Computed values

| crystal | symmetry | system | functional | remark | highest optical phonon frequency at Γ [cm-1] | lab value |
|---|---|---|---|---|---|---|
| ordered GaP$_{0.5}$As$_{0.25}$Sb$_{0.25}$ | P3m1 | - | PBEsol | without LO-TO splitting | 357 | - |
| PbMgSnTe3 | Imm2 | - | MACE-MPA-0 (machine-learned potential) | without LO-TO splitting | 174 | - |
| CaBi$_{2}$HfO$_{6}$ | R3 | -1.2% biaxial strain parallel to (0001) | r2SCAN | without LO-TO splitting | 667 | - |
| AlPSiS | P3m1 | - | HSE06+D3 | without LO-TO splitting | 540 | - |
| AgTlGeBr$_{6}$ | P312 | - | HSE06 | without LO-TO splitting | 211 | - |
| Sr$_{2}$AuAs | Fm$\bar{3}$m | - | r2SCAN | without LO-TO splitting | 127 | - |
| CaScCuTe$_{3}$ | Cmcm | - | PET-OMAD-S (machine-learned potential) | without LO-TO splitting | 230 | - |
| Pt$_{3}$Cd | Pm$\bar{3}$m | +1.6% biaxial strain parallel to (001) | PET-MAD-S 1.6 (machine-learned potential) | without LO-TO splitting | 185 | - |
| ordered Ba$_{0.5}$Ca$_{0.5}$BiO$_{2}$I | Amm2 | +3% biaxial strain parallel to (001) | r2SCAN | without LO-TO splitting | 512 | - |
| In$_{6}$NP$_{4}$As | R3 | +2% biaxial strain parallel to (0001) | r2SCAN | without LO-TO splitting | 436 | - |
| KLuO$_{2}$ | P6$_{3}$/mmc | applied [1$\bar{1}$00]–[11$\bar{2}$0] shear of +6.75% | HSE06 | without LO-TO splitting | 512 | - |
| Mn$_{3}$Pt$_{2}$ | P4/mmm | - | PET-OMat-S (machine-learned potential) | not the ground state; without LO-TO splitting | 255 | - |
| MgHfO3 | R3c | - | r2SCAN | without LO-TO splitting | 762 | - |
| B$_{4}$PAs$_{2}$Sb | R3m | +1% biaxial strain parallel to (11$\bar{2}$0) | HSE06 | without LO-TO splitting | 782 | - |
| ordered Ge$_{0.5}$Si$_{0.5}$C | P$\bar{6}$m2 | ε_[1$\bar{1}$00] = +0.5%, uniaxial | rev-vdW-DF2 | without LO-TO splitting | 905 | - |
| YCu$_{3}$Ga$_{2}$ | Cmmm | - | PET-MAD-S 1.6 (machine-learned potential) | without LO-TO splitting | 276 | - |
| NaZr$_{2}$PTe$_{2}$ | R$\bar{3}$m | - | r2SCAN | without LO-TO splitting | 347 | - |
| Y$_{2}$AsO$_{2}$ | I4/mmm | - | HSE06 | without LO-TO splitting | 572 | - |
| ordered Cs$_{0.5}$Rb$_{0.5}$SrBi | P4mm | - | r2SCAN | without LO-TO splitting | 129 | - |
| AgSn$_{2}$ | Fm$\bar{3}$m | - | vdW-DF | without LO-TO splitting | 108 | - |
| NaTaOCl$_{4}$ | C2 | - | SevenNet-0+D3(BJ) (machine-learned potential) | without LO-TO splitting | 431 | - |
| beta-MoSi2 | P6222 | +1.2% biaxial strain in the (10-10) plane | PBEsol | without LO-TO splitting | 402 | unstrained MoSi2 (I4/mmm): highest zone-centre phonon 440 cm⁻¹ (Raman scattering) |
| B19 TiPt | Pmma | -2% biaxial strain in the (001) plane | MACE-MPA-0 (machine-learned potential) | without LO-TO splitting | 243 | - |
| GaAl2N3 | Imm2 | - | r2SCAN | without LO-TO splitting | 734 | - |